Simulation summary

At the r2SCAN's bands with HSE06's correction to the gap (without spin-orbit coupling) level, ScSnS3 [No. 148] (temperature: 300, carriers: holes, doping: 19) shows a calculated band gap of the band structure used of 1.19 eV. At the hybrid DFT (HSE06) level, cubic boron arsenide [No. 216] shows a formation energy per atom of -0.11 eV per atom. According to DFT (r2SCAN), V3B4 [Immm] has a V/N of 8.4 Å³ per atom. As measured, it has a volume of 8.52 Å³/atom (diffraction). At the r2SCAN+rVV10 level, K2AgAu2 [No. 71] shows a formation energy per atom of -0.21 eV per atom. According to DFT (r2SCAN), IrAl4 [No. 65] has a formation energy per atom of -0.53 eV per atom. At the r2SCAN+rVV10 level, beryllium fluoride [No. 137] shows a rigidity modulus of 35 GPa and a Young's modulus of elasticity of 86 GPa. According to r2SCAN+rVV10, Sr2AuTe [No. 166] has a net transport spin polarization along the majority-spin direction of 0.00 %, a root mean square Fermi velocity of 4.11 10⁵ m/s, an ω_p,min over all directions of 2.12 eV, a ρλ product of 32.6 10⁻¹⁶ Ω m², a product of bulk resistivity and mean free path along the most favourable axis of 28.0 10⁻¹⁶ Ω m² and a resistivity × electron MFP, worst axis of 48.7 10⁻¹⁶ Ω m². At the r2SCAN+U level, chromium niobate [No. 12] shows a maximum on-site magnetic moment of 2.38 μ_B, a spontaneous magnetization of 0.00 T and an energy of the lowest non-ferromagnetic order relative to the ferromagnetic state of -2 meV per magnetic atom. According to DFT (r2SCAN), the (110) surface of RuSi2 [Cmce] has a work function φ of 4.96 eV. According to r2SCANh, wurtzite aluminum arsenide [No. 186] has a calculated minimum direct band gap of 2.77 eV and a ρ_calc of 3.71 g/cm³. In the lab, AlAs (F-43m) shows a density of 3.79 g/cm³ (298 K). In the lab, AlAs (zincblende, F-43m) shows a smallest direct gap of 2.95 eV (300 K). At the DFT (r2SCAN) level, LiLaPt2O4 [No. 131] shows a net spin moment of 0.00 μB/atom. At the r2SCAN+rVV10 level, the (321) surface of NbNOF6 [I213] shows a surface formation energy of 0.22 J/m².